Calculated properties

- Ti$_{2}$Zn$_{3}$Sn intermetallic in P6$_{3}$/mmc: r2SCAN meta-GGA mass per unit volume 6.98 g cm⁻³, energy relative to the most stable decomposition products 99 meV/atom, E$_{coh}$ 3.04 eV atom⁻¹, electronic DOS g(E$_{F}$) 0.57 per eV per atom
- Cs$_{2}$FeH$_{8}$ (cesium iron hydride) in I$\bar{4}$2m: r2SCAN meta-GGA net magnetization 0.00 μB per atom
- Al$_{2}$VO$_{4}$ (aluminum vanadium oxide) in P4$_{1}$22: HSE06 hybrid DFT formation enthalpy -2.96 eV atom⁻¹
- cubic Laves phase CeNi$_{2}$: r2SCAN meta-GGA average volume per atom 15.1 Å3/atom [expt.: volume = 15.87 Å³/atom (diffraction)]
- MgGeTeO$_{6}$ in P321: r2SCAN+U+rVV10 average volume per atom 10.3 Å3/atom
- Sr$_{3}$V$_{2}$MoGe$_{3}$ (strontium vanadium molybdenum germanide) in Pmm2: r2SCAN meta-GGA formation enthalpy -0.41 eV atom⁻¹
- SnIrS4 in Pm: r2SCAN+rVV10 net magnetization 0.00 μB per atom
- PaNiSn intermetallic in F$\bar{4}$3m: r2SCAN meta-GGA computed bandgap 0.00 eV
- K2TlBi2F10 in Pmmm: HSE06 hybrid DFT computed bandgap 2.61 eV
- full-Heusler Co$_{2}$FeAl: r2SCAN meta-GGA mass per unit volume 7.36 g cm⁻³, energy relative to the most stable decomposition products -8 meV/atom, E$_{coh}$ 4.82 eV atom⁻¹, electronic DOS g(E$_{F}$) 0.23 per eV per atom
- TiVMoSe$_{5}$ (titanium vanadium molybdenum selenide) in P2$_{1}$/m: r2SCAN+rVV10 computed bandgap 0.00 eV
- MoMnGe (molybdenum manganese germanide) in Pnma: DFT (PBEsol) formation enthalpy -0.09 eV atom⁻¹
- MoCo intermetallic in P2$_{1}$/m, double counting: fixed, bands: r2scan, kelvin: 600: r2SCAN+DMFT at 600 K with a fixed double counting, paramagnetic band gap of the paramagnetic state from DMFT 0.0 eV, correlation-induced mass enhancement calculated with DMFT 1.50, DMFT Sommerfeld coefficient per mole of formula units 9.4 mJ/(mol K²), maximum single-axis long-lived local moment of the paramagnetic phase from DMFT 0.41 μ_B, maximum instantaneous local moment along a single axis (DMFT) 1.74 μ_B
- LiV$_{5}$O$_{7}$F in R3m: r2SCAN+U formation enthalpy -2.52 eV atom⁻¹
- Ni$_{2}$MoO$_{6}$ (nickel molybdenum oxide) in P1: r2SCAN+U formation enthalpy -1.18 eV atom⁻¹
- SrYO2 in P-1: r2SCAN meta-GGA (remark: the magnetic order is undecided) max. atomic moment 0.03 μ_B, magnetization 0.01 T, abs(P(E$_{F}$)) 8 %
- FeIn$_{4}$Si$_{5}$ (iron indium silicide) in Pmm2: r2SCAN meta-GGA average volume per atom 20.4 Å3/atom
- Lu2NiIn2Sn4 in Cmmm: r2SCAN meta-GGA G 41 GPa, Young's modulus E 103 GPa
- SnGe$_{2}$Sb in P6$_{3}$/mmc: r2SCAN+rVV10 formation enthalpy 0.23 eV atom⁻¹
- Ti$_{3}$Mo$_{18}$Re$_{6}$Se$_{32}$ (titanium molybdenum rhenium selenide) in R3: DFT (PBEsol) max. atomic moment 0.39 μ_B, magnetization 0.02 T, abs(P(E$_{F}$)) 92 %, energy advantage of parallel spin alignment over the best alternative arrangement 8 meV per magnetic atom
- Ru$_{3}$O$_{8}$ (ruthenium oxide) in Cmmm: PBEsol+DMFT at 600 K proportion of states on the magnetic ions at the poorer edge of the DMFT band gap, defined as 0 if the gap is absent or set by a broad band 0.00 %
- Ru$_{3}$S$_{5}$F$_{2}$ in Pca2$_{1}$: r2SCAN+rVV10 formation enthalpy -1.00 eV atom⁻¹
- MnFe$_{2}$IrO$_{6}$ (manganese iron iridium oxide) in R$\bar{3}$: r2SCAN+U mass per unit volume 7.13 g cm⁻³, energy relative to the most stable decomposition products 90 meV/atom, electronic DOS g(E$_{F}$) 0.15 per eV per atom
- w-BN, compare: structure: PBEsol against the same structure relaxed again PBEsol total energy minus that of the lower structure in the attempt's report -12 meV/atom
- FeSc$_{2}$TaS$_{6}$ (iron scandium tantalum sulfide) in P3m1: r2SCAN+rVV10 mass per unit volume 4.22 g cm⁻³, energy relative to the most stable decomposition products 73 meV/atom, E$_{coh}$ 5.54 eV atom⁻¹
- GeSi2N4 in P63/m: r2SCAN meta-GGA computed bandgap 4.26 eV
- antiperovskite Sr$_{3}$PbO: r2SCAN+rVV10 mass per unit volume 5.94 g cm⁻³, energy relative to the most stable decomposition products -55 meV/atom, E$_{coh}$ 4.05 eV atom⁻¹, electronic DOS g(E$_{F}$) 0.00 per eV per atom
- Mn6GeO8 in I-4: r2SCAN+U max. atomic moment 4.11 μ_B, magnetization 0.00 T, energy advantage of parallel spin alignment over the best alternative arrangement -144.6 meV per magnetic atom
- Cr$_{5}$B$_{2}$As in I4/mcm: r2SCAN meta-GGA net magnetization 0.00 μB per atom
- Ba$_{2}$CaMnSe$_{4}$ (barium calcium manganese selenide) in P2$_{1}$/m: r2SCAN meta-GGA mass per unit volume 4.81 g cm⁻³, energy relative to the most stable decomposition products 12 meV/atom, E$_{coh}$ 4.46 eV atom⁻¹
- NiPd13Cu18 in Fm-3m: r2SCAN meta-GGA formation enthalpy -0.09 eV atom⁻¹
- (100)-oriented SrFe$_{2}$ScAsO$_{3}$ surface in I4mm: r2SCAN meta-GGA E$_{vac}$ − E$_{VBM}$ 3.12 eV